At the PBEsol level, neutral O(i) in β-manganese dioxide [P42/mnm] (24-atom cell) shows a density of electronic states g(E) within roughly 0.4 eV on either side of the Fermi level of 0.335 states/eV per atom, a net spin magnetization integrated over the cell of 0.006 μB and a largest local magnetic moment (spin contribution) of 2.073 μB.
According to rMS-RPBEl, Ir2AuZn4 [Cmmm] has a density of electronic states g(E) within roughly 0.4 eV on either side of the Fermi level of 0.310 states/eV per atom.
At the HISS level, nickel [R-3m] (remark: doubtful: the run may have ended in a false, metastable or unconverged electronic or spin state) shows a density of electronic states g(E) within roughly 0.4 eV on either side of the Fermi level of 0.215 states/eV per atom, a spin polarisation near the Fermi level of -0.88 % and a largest local magnetic moment (spin contribution) of 1.046 μB. When Ni (Fm-3m) is measured, the ordered moment is 0.62 μB (for Ni, neutron scattering).
According to PBEsol, Pd(Pt) (4-fold site) in Pt3TiCa2Si4 [C222] (1 in 9) has a density of electronic states g(E) within roughly 0.4 eV on either side of the Fermi level of 0.489 states/eV per atom.
At the r2SCAN level, neutral V(Ti) in Nb2AlTiC4 [P-1] (32-atom cell) shows a density of electronic states g(E) within roughly 0.4 eV on either side of the Fermi level of 0.249 states/eV per atom.
According to HSE06, Lu(Y) (next to 3 As, 2 Bi and 1 Se) in BiY4As2Se [P2/m] (1 in 16) has a density of electronic states g(E) within roughly 0.4 eV on either side of the Fermi level of 0.235 states/eV per atom.
At the HSE06 level, Ca6Cu2N4SO [I4/mmm] shows a density of electronic states g(E) within roughly 0.4 eV on either side of the Fermi level of 0.373 states/eV per atom.
According to LDA, Pb substituting for Ga (next to 6 Ga and 6 V) in V3MnGa2C2 [P3m1] (25% Pb) (remark: doubtful: the run may have ended in a false, metastable or unconverged electronic or spin state) has a density of electronic states g(E) within roughly 0.4 eV on either side of the Fermi level of 0.883 states/eV per atom, a net spin magnetization integrated over the cell of 0.000 μB and a largest local magnetic moment (spin contribution) of 0.000 μB.
At the TPSS level, WNb3Si2C6 [P3m1] shows a density of electronic states g(E) within roughly 0.4 eV on either side of the Fermi level of 0.439 states/eV per atom.
At the optB88-vdW level, neutral V(Mg) in Au2MgCa [P4/mmm] (32-atom cell) shows a density of electronic states g(E) within roughly 0.4 eV on either side of the Fermi level of 0.395 states/eV per atom.
According to r2SCAN+rVV10, Ru(Co) in Pd2Pt9Co [P4/mmm] (1 in 4) (remark: not the ground state) has a density of electronic states g(E) within roughly 0.4 eV on either side of the Fermi level of 1.226 states/eV per atom, a spin polarisation near the Fermi level of -5.48 % and a largest local magnetic moment (spin contribution) of 2.334 μB.
According to r2SCAN+rVV10, L12 Rh3Nb has a density of electronic states g(E) within roughly 0.4 eV on either side of the Fermi level of 0.583 states/eV per atom.